DFT results

crystal  symmetry  case  theory  remark  result  experiment
lithium fluoride (LiF)  Fm-3m  -  GW (G0W0@PBE)  -  computed smallest direct gap 13.56 eV  band gap 14.2 eV
low cristobalite (silica)  -  (100) biaxial strain, ε = -1%  PBEsol  -  energy relative to the unstrained cell 0.726 meV/atom; mean in-plane stress, positive in tension -0.383 GPa  -
wurtzite cadmium telluride  P63mc  -  r2SCAN+SOC  -  volume 35 Å³ per atom  CdTe (F-43m): volume 34.01 Å³/atom (diffraction)
PdAu2In3  Cmmm  -3% (100) biaxial strain, out-of-plane dimension fixed  PBEsol  doubtful  density of states within about 0.4 eV of the Fermi level 0.353 states/eV per atom; energy relative to the unstrained cell 23.79 meV/atom  -
Li2TaNbO6  R3  (11-20) biaxial strain, ε = -1.5%  HSE06@PBE  -  computed band gap 5.5 eV  -
HfMoCN  P3m1  (0001) biaxial strain, ε = +3%  WC  -  density of states within about 0.2 eV of the Fermi level 0.495 states/eV per atom; mean Fermi velocity 3.798 10⁵ m/s; energy relative to the unstrained cell 36.28 meV/atom; mean in-plane stress, positive in tension 16.04 GPa  -
BaSrNbZrO6  Pmmm  -  MACE-MPA-0 (machine-learned potential)  -  volume 15 Å³ per atom  -
LuGaPAs  Pmm2  -  PBE+D3(BJ)  -  formation energy -0.5 eV per atom  -